{"compound": "WTa2Si6", "space_group": "#21", "method": "GGA-PBEsol", "remark": "doubtful: it includes the strain energy of another functional's geometry", "formation energy per atom [eV/atom]": -0.52}
{"compound": "(111) vacancy-ordered double perovskite SnCs2I6 surface", "system": "t_film = 20.0 Å", "method": "PBE+D3", "remark": "doubtful: the gap is so narrow that the bands may be crossed or inverted", "calculated energy gap [eV]": 0.09}
{"compound": "(100) Hf3Si2 surface", "space_group": "#127", "system": "t_film = 3.5 Å", "method": "GGA-PBEsol", "vacuum work function [eV]": 3.91}
{"compound": "TiCoGe2Si2", "space_group": "R3m", "system": "neutral Ti interstitial, 24-atom cell", "method": "GGA-PBE", "DOS near E_F (about ±0.4 eV) [states/eV per atom]": 0.480}
{"compound": "Pb2SSe", "space_group": "R-3m", "experiment": "PbS0.5Se0.5 (alloy, Fm-3m): band gap 0.33 eV (300 K)", "method": "GGA-PBEsol", "calculated minimum direct band gap [eV]": 0.406}
{"compound": "TiZrSe3Te", "space_group": "#6", "method": "PBE+D3(BJ)", "volume per atom [A^3/atom]": 23.6}
{"compound": "GeSiN2O", "space_group": "#8", "system": "neutral silicon-on-germanium antisite defect (Si_{Ge}), 30-site supercell, all Δμ = 0 relative to the elemental phases", "method": "MACE-MPA-0+D3(BJ) (machine-learned potential)", "defect formation enthalpy ΔH_f [eV]": -2.74}
{"compound": "(110) alpha-Fe surface", "system": "t_film = 7.9 Å", "method": "GGA-PBEsol", "magnetization M [μB/atom]": 2.32}
{"compound": "(100) ScLaGe surface", "space_group": "#139", "system": "t_film = 8.6 Å", "method": "GGA-PBEsol", "DOS near E_F (about ±0.2 eV) [states/eV per atom]": 1.511}
{"compound": "Al4Cd2S7O", "space_group": "#160", "method": "MACE-MPA-0 (machine-learned potential)", "volume per atom [A^3/atom]": 18.5}
{"compound": "(11-20) TlScS2 surface", "space_group": "#194", "system": "t_film = 5.6 Å", "method": "LDA", "E_vac − E_VBM [eV]": 4.70}
{"compound": "ZnSiN2", "space_group": "P3m1", "system": "Ag substituting for Zn, 11.1% Ag", "method": "GGA-PBEsol", "unit-cell parameter a [Å]": 3.036, "lattice parameter c [Å]": 5.290, "avg. dopant–NN distance (4 neighbors) [Å]": 2.149, "relative change in volume per atom [%]": 0.914}
{"compound": "KCsH2F4", "space_group": "#97", "method": "LDA", "volume per atom [A^3/atom]": 14.8}
{"compound": "(11-20) ordered SnS0.5Te0.5 surface", "space_group": "#166", "system": "t_film = 6.4 Å", "method": "GGA-PBE", "vacuum work function [eV]": 4.27}
{"compound": "RuCoNi", "space_group": "P3m1", "system": "(11-20) surface, 3.9 Å film", "method": "GGA-PBEsol", "DOS near E_F (about ±0.2 eV) [states/eV per atom]": 1.687, "near-E_F spin polarization [%]": -32.70, "maximum spin magnetic moment on a single atom [μ_B]": 1.803}
{"compound": "zinc-blende InSb", "space_group": "F-43m", "system": "(110) surface, 9.4 Å film", "method": "SevenNet-l3i5 (machine-learned potential)", "surface energy [J m⁻²]": 0.27}
{"compound": "PtNiSi2", "space_group": "Pm", "system": "neutral Si vacancy (next to 2 Ni, 4 Pt and 4 Si), 24-atom cell", "method": "r2SCAN+rVV10", "DOS near E_F (about ±0.4 eV) [states/eV per atom]": 0.206}
{"compound": "(11-20) Ga2BSbAs2 surface", "space_group": "#156", "system": "t_film = 9.7 Å", "method": "r2SCAN+D3(BJ)-ATM", "E_vac − E_VBM [eV]": 4.99}
{"compound": "Mo3S4SeTe", "space_group": "#8", "method": "HSEsol", "calculated energy gap [eV]": 1.30}
{"compound": "AlPN2", "system": "Ge substituting for Al in a sheet, 25% Ge", "method": "GGA-PBE", "remark": "doubtful", "vacuum work function [eV]": 4.02}
{"compound": "HfTiH2", "space_group": "Pm", "method": "vdW-DF-cx", "volume per atom [A^3/atom]": 11.1}
{"compound": "NiO", "space_group": "#166", "system": "neutral interstitial hydrogen atom (H_{i}), 28 atoms per supercell", "method": "GGA-PBE", "remark": "doubtful: the moment doesn't fit the electron count, so bands are partly filled on this k-mesh", "total spin moment per cell [μ_B]": 0.812, "maximum spin magnetic moment on a single atom [μ_B]": 1.320}
{"compound": "half-Heusler CuMgSb", "method": "GGA-PBEsol", "DOS near E_F (about ±0.4 eV) [states/eV per atom]": 0.141}
{"compound": "(101) ZrGeSb surface", "space_group": "#129", "system": "t_film = 13.8 Å", "method": "LDA", "vacuum work function [eV]": 4.81}
{"compound": "ordered Sn0.5Ge0.5Te", "space_group": "#8", "system": "indium dopant on a tin site (In_{Sn}), 1-in-9 replacement", "method": "optB88-vdW", "remark": "doubtful: the cells may differ in a second way, such as a distortion that only some of them made, so their differences needn't come from the stated change", "substitution energy E_sub [eV]": 0.01}
{"compound": "Bi2Cu", "space_group": "#140", "method": "GGA-PBEsol", "bulk modulus B_0 [GPa]": 75}
{"compound": "(11-20) ZnHgMgS3 surface", "space_group": "#156", "system": "t_film = 4.0 Å", "method": "revPBE", "E_vac − E_VBM [eV]": 6.27}
{"compound": "GeBi2Se4", "space_group": "#160", "system": "sheet, 1-layer", "method": "r²SCAN", "remark": "doubtful: it includes the strain energy of another functional's geometry", "formation energy per atom [eV/atom]": -0.31}
{"compound": "Y2Sc2InN5", "space_group": "I4/mmm", "method": "GGA-PBE", "volume per atom [A^3/atom]": 13.2}
{"compound": "hexagonal-diamond Ge", "space_group": "P63/mmc", "system": "(11-20) surface, 4.0 Å film, hydrogen-capped", "method": "LDA", "E_vac − E_VBM [eV]": 5.54}
{"compound": "Al6CuNi3Co2", "space_group": "#25", "method": "GGA-PBE", "DOS near E_F (about ±0.4 eV) [states/eV per atom]": 0.431}
{"compound": "cinnabar CdTe", "space_group": "P3121", "system": "(10-10) surface, 17.0 Å film", "method": "r²SCAN", "surface energy [J m⁻²]": 0.46}